DFT results

As measured, unstrained InGaP2 (alloy, F-43m) has a band gap of 1.9 eV (295 K). When InGaP2 (P-4m2) (on the lattice of InGaAs2) is calculated with HSE06, the calculated min. direct gap is 1.285 eV.